Crystal & Space group & System & Theory & Remark & Result & experiment \\
\hline
BaAu$_2$P$_4$ & Fddd, no. 70 & +1% biaxial strain in the (010) plane & hybrid DFT (HSE06) & - & lowest ω$_{opt}$(Γ) (< 0 if imaginary) 15.65 1/cm & - \\
CaIn$_3$ & Pm$\bar{3}$m, no. 221 & - & HSEsol & doubtful & average v$_F$ 9.575 10⁵ m/s & - \\
LiPdAu$_6$ & I4/mmm, no. 139 & - & DFT (r2SCAN) & - & near-Fermi-level density of states (DOS, window half-width ≈ 0.2 eV) 0.301 states/eV per atom & - \\
MgZrN$_2$ & I4$_1$/amd, no. 141 & - & DFT (PBEsol) & - & heat of formation -1.50 eV per atom & - \\
Ti$_4$ZnInC$_2$ & P$\bar{6}$m2, no. 187 & - & DFT-LDA & - & near-Fermi-level density of states (DOS, window half-width ≈ 0.2 eV) 0.651 states/eV per atom & - \\
HfTaNbCu & F$\bar{4}$3m, no. 216 & - & hybrid DFT (HSE06) & - & calculated band gap 0.00 eV & - \\
Sc4InAl3N8 & R3m & - & PET-MAD-S 1.6 (machine-learned potential) & - & volume per atom 10.3 Å^3/atom & - \\
Sc$_3$IrGa$_2$AlGe$_2$ & Amm2, no. 38 & - & PET-OMAD-S (machine-learned potential) & - & volume per atom 17.1 Å^3/atom & - \\
IrGa & Pnma, no. 62 & - & PET-OMat-S (machine-learned potential) & - & volume per atom 15.5 Å^3/atom & IrGa (Pm-3m): volume 13.55 Å³/atom (diffraction) \\
Ag$_3$AuAl$_4$ & P4/mmm, no. 123 & - & DFT (r2SCAN) & - & ρ$_{calc}$ 7.949 g/cm^3; mean NN distance 2.776 angstrom; lattice parameter a 3.390 angstrom; unit-cell edge length c 11.43 angstrom; mean distance d$_{avg}$ of the 8 nearest atoms from the Ag site 2.797 angstrom & - \\
Al2Ge4O11 & P-1 & - & r2SCAN+D3(BJ) & - & calculated minimum direct band gap 3.042 eV & - \\
orthorhombic perovskite LaInO$_3$ & - & -0.75% uniaxial strain along [100] & DFT (PBEsol) & - & calculated minimum direct band gap 2.887 eV & - \\
KNa$_2$VO$_4$ & I$\bar{4}$2m, no. 121 & at 5 GPa & r2SCAN+D3(BJ) & - & volume per atom 13.4 Å^3/atom & - \\
ordered In$_{0.75}$Al$_{0.25}$P$_{0.75}$As$_{0.25}$ & R3m, no. 160 & on the lattice of In3AlP3Sb & DFT (PBEsol) & doubtful & average ε$_∞$ 11.89; zero-frequency electronic refractive index (directional average) 3.448 & - \\
AgBr$_3$ & R$\bar{3}$m, no. 166 & - & vdW-DF-cx & doubtful: it relaxed to a cell whose proportions differ from the given one's by over 8% & heat of formation -0.57 eV per atom & - \\
chalcopyrite BeGeN$_2$ & - & +1.6% biaxial strain in the (100) plane & DFT (r2SCAN) & without LO-TO splitting & ω$_{max}$(Γ) 771 1/cm & - \\